With r²SCAN, we obtain for a Zr substitutional on Ta (ZrTa) (site 2 of 2) in TaNb3P4 (space group Cm) (1 in 4) an a-axis length of 11.98 Å, a cell length b of 3.342 Å, a c of 13.39 Å, a ⟨d_NN⟩ (dopant site, 6-fold coordination) of 2.600 Å and a volume change per atom of 1.162 %.

Calculations on a Hf substitutional on Nb (HfNb) (site 1 of 3) in TiNb7 (space group I4/mmm) (1 in 28) with r²SCAN yield an a-axis length of 4.679 Å, a c of 13.18 Å, a ⟨d_NN⟩ (dopant site, 8-fold coordination) of 2.930 Å and a volume change per atom of 0.698 %.

With r²SCAN, we obtain for a F substitutional on O (FO) (2-fold site) in NiZnGeO4 (space group Cmcm) (1 in 16) (remark: not the ground state) an a-axis length of 5.678 Å, a cell length b of 8.775 Å, a c of 6.176 Å, a mean nearest-neighbor distance d_NN of the dopant site of 1.871 Å and a volume change per atom of 2.290 %.

With r²SCAN, we obtain for Ti substituting for Cr in Cr2B (space group I4/mcm) (1 in 16) an a-axis length of 5.136 Å, a c of 4.282 Å, a ⟨d_NN⟩ (dopant site, 15-fold coordination) of 2.561 Å and a volume change per atom of 1.978 %.

Calculations on a sheet of TiV2Se6 with r²SCAN yield an a-axis length of 3.439 Å, a cell length b of 17.97 Å and a thickness between the outermost atoms of 3.136 Å.

Calculations on Ba4MgAg2 (space group P63/mmc) with r²SCAN yield an a-axis length of 6.030 Å and a c of 17.85 Å.

Calculations on ZnGa2SiAs4 (space group I-42m) with r²SCAN yield an a-axis length of 5.637 Å and a c of 11.13 Å.

Calculations on a Si substitutional on P (SiP) in LaPS (space group Pnma) (6.25% Si) with r²SCAN yield an a-axis length of 5.748 Å, a cell length b of 5.644 Å, a c of 17.33 Å, a ⟨d_NN⟩ (dopant site, 2-fold coordination) of 2.277 Å and a volume change per atom of 0.253 %.

Calculations on a Ge substitutional on Si (GeSi) (site 4 of 8) in Hf3Ti5Si8 (space group Pm) (1 in 16) with r²SCAN yield an a-axis length of 6.670 Å, a cell length b of 3.692 Å, a c of 10.18 Å, a ⟨d_NN⟩ (dopant site, 9-fold coordination) of 2.646 Å and a volume change per atom of 0.470 %.

With r²SCAN, we obtain for MoPt3Cu2 (space group P4/mmm) an a-axis length of 2.774 Å, a c of 10.96 Å, a crystallographic density D_x of 15.92 g/cc, a mean nearest-neighbor separation of 2.660 Å and a mean Mo–neighbor distance (12 nearest neighbors) of 2.751 Å.

Calculations on a Pt substitutional on Nb (PtNb) in δ′-NbN (1 in 18) with r²SCAN yield an a-axis length of 2.981 Å, a c of 5.579 Å, a ⟨d_NN⟩ (dopant site, 6-fold coordination) of 2.380 Å and a volume change per atom of 0.734 %.

With HSE, we obtain for an Au substitutional on Mg (AuMg) in orthorhombic MgGeN2 (space group Pna21) (1 in 8) an a-axis length of 5.494 Å, a cell length b of 6.682 Å, a c of 5.172 Å, a ⟨d_NN⟩ (dopant site, 4-fold coordination) of 2.249 Å and a volume change per atom of 1.443 %.

Calculations on TiW2AlC2 (space group P63/mmc) with r²SCAN yield an a-axis length of 2.982 Å and a c of 18.86 Å.

With r²SCAN, we obtain for a Zr substitutional on Ti (ZrTi) in HfTi2B4 (space group Immm) (1 in 10) an a-axis length of 3.101 Å, a cell length b of 3.379 Å, a c of 14.01 Å, a ⟨d_NN⟩ (dopant site, 7-fold coordination) of 2.459 Å and a volume change per atom of 1.677 %.

Calculations on InTe (space group Fm-3m) with r²SCAN yield an a-axis length of 6.230 Å. Measurements on InTe (Fm-3m) find a = 6.154 Å.

Calculations on ZrAuGa (space group P3m1) with r²SCAN yield an a-axis length of 4.380 Å and a c of 6.708 Å.

With r²SCAN, we obtain for a Bi substitutional on W (BiW) (site 1 of 2) in TaW2MoP4 (space group P3m1) (1 in 8) an a-axis length of 3.301 Å, a c of 12.98 Å, a ⟨d_NN⟩ (dopant site, 6-fold coordination) of 2.664 Å and a volume change per atom of 3.708 %.

Calculations on an Al substitutional on Ga (AlGa) (site 4 of 5) in In3Ga5P7As (space group Pmm2) (1 in 10) with r²SCAN yield an a-axis length of 3.981 Å, a cell length b of 3.988 Å, a c of 22.71 Å, a ⟨d_NN⟩ (dopant site, 4-fold coordination) of 2.415 Å and a volume change per atom of 0.050 %.

Calculations on Pb6S2SeTe3 (space group C2/m) with r²SCAN yield an a-axis length of 7.702 Å, a cell length b of 13.34 Å, a c of 7.692 Å, a crystallographic density D_x of 7.888 g/cc, a mean nearest-neighbor separation of 3.080 Å and a conventional unit cell angle β of 109.5 degrees.

Calculations on Ca2ZnN2 (space group I4/mmm) with GGA-PBEsol yield an a-axis length of 3.550 Å and a c of 12.46 Å. As measured, it has a = 3.583, c = 12.658 Å.

Calculations on C6NH6Br3 (space group P21/m) with r²SCAN+D3(BJ) yield an a-axis length of 8.306 Å, a cell length b of 6.500 Å, a c of 8.471 Å and a conventional unit cell angle β of 106.7 degrees.

Calculations on BaZn3Ga (space group I4mm) with r²SCAN yield an a-axis length of 4.516 Å and a c of 10.74 Å.

With r²SCAN+D3(BJ), we obtain for a S substitutional on Se (SSe) (site 3 of 3) in WSe6ICl6 (space group P-1) (1 in 12) an a-axis length of 6.675 Å, a cell length b of 7.387 Å, a c of 7.976 Å, a ⟨d_NN⟩ (dopant site, 2-fold coordination) of 2.211 Å and a volume change per atom of -0.653 %.

Calculations on RhPtNi2 (space group P4mm) with GGA-PBEsol yield an a-axis length of 2.666 Å, a c of 6.984 Å, a crystallographic density D_x of 13.90 g/cc, a mean nearest-neighbor separation of 2.498 Å and a closest atom–atom distance of 2.432 Å.

With r²SCAN, we obtain for MgScPt6 (space group P4/mmm) an a-axis length of 3.960 Å, a c of 7.878 Å, a crystallographic density D_x of 16.67 g/cc, a mean nearest-neighbor separation of 2.784 Å and a mean Pt–neighbor distance (12 nearest neighbors) of 2.795 Å.

With HSE, we obtain for Sb substituting for S in KHS (space group Cmcm) (1 in 8) an a-axis length of 4.728 Å, a cell length b of 7.245 Å, a c of 8.639 Å, a mean nearest-neighbor distance d_NN of the dopant site of 1.726 Å and a volume change per atom of 5.909 %.

Calculations on LaIr3Ni2 (space group P6/mmm) with r²SCAN yield an a-axis length of 5.277 Å and a c of 4.032 Å.

With r²SCAN, we obtain for LaPd2Al3 (space group P6/mmm) an a-axis length of 5.495 Å and a c of 4.256 Å. Measurements on LaPd2Al3 (P6/mmm) find a = 5.508, c = 4.227 Å (diffraction).

With r²SCAN, we obtain for a Ge substitutional on As (GeAs) (next to 4 Al) in Ga3Al2As3Sb2 (space group C2) (1 in 9) an a-axis length of 5.841 Å, a cell length b of 29.58 Å, a c of 4.151 Å, a ⟨d_NN⟩ (dopant site, 4-fold coordination) of 2.453 Å and a volume change per atom of 0.152 %.

Calculations on a Te substitutional on Se (TeSe) (site 1 of 4) in Sn3GeSe4 (space group Pm) (1 in 16) with r²SCAN+rVV10 yield an a-axis length of 4.593 Å, a cell length b of 4.055 Å, a c of 11.43 Å, a ⟨d_NN⟩ (dopant site, 3-fold coordination) of 2.847 Å and a volume change per atom of 1.186 %.

Calculations on Zr5Sb3As (space group P63/mcm) with r²SCAN yield an a-axis length of 8.639 Å and a c of 5.936 Å.

Calculations on SnPt2O6 (space group C2/m) with HSE06+D3 yield an a-axis length of 12.51 Å, a cell length b of 3.131 Å, a c of 5.670 Å, a crystallographic density D_x of 9.074 g/cc, a mean nearest-neighbor separation of 2.018 Å and a conventional unit cell angle β of 94.24 degrees.